Computed values

Crystal & Symmetry & Method & Result & experiment \\
\hline
BiMoO₄ & Cmcm, orthorhombic & r2SCAN+U & transport spin polarization 100 % & - \\
LiMg3Zn & Cmcm & r2SCAN meta-GGA & Zn 3d contribution to N(E_F) in states per eV per Zn atom 0.002 & - \\
NdTmH2Br4 & P-6m2 & r2SCAN+rVV10 & valence-band separation E_v1 − E_v2 0.45 eV & - \\
LaGaO₃ (lanthanum gallate) & I4/mcm, tetragonal & r2SCAN meta-GGA & theoretical density 7.26 g/cc & LaGaO3 (perovskite, Pnma): density 7.208 g/cm³ (from unit-cell volume) \\
HfAlB4 & P6/mmm & r2SCAN meta-GGA & electronic DOS at the Fermi energy 0.21 per eV per atom & - \\
wurtzite-derived N₃PZn₂ & - & HSE06 hybrid DFT & theoretical E_g 4.17 eV & band gap 3.7 eV (powder, diffuse reflectance) \\
KO₅Sr₂U & Immm, orthorhombic & r2SCAN+U & conduction-band density-of-states effective mass 3.2 m_e; conduction band effective density of states N_c at 300 K 1.4e+20 cm⁻³; ΔE to next CB (same spin) 0.05 eV; density-of-states mass m_d* for holes 32 m_e; effective valence band density of states (300 K) 4.5e+21 cm⁻³; energy separation to the next valence band of the same spin 1.34 eV & - \\
BrLuMoO₄ & P1̄, triclinic & r2SCAN + spin-orbit coupling & valence-band spin splitting 0.00 meV; linear-in-k valence-band spin-splitting parameter 0.00 eV Å; spin splitting Δ_CB 0.00 meV; spin-splitting parameter α of the conduction band 0.00 eV Å & - \\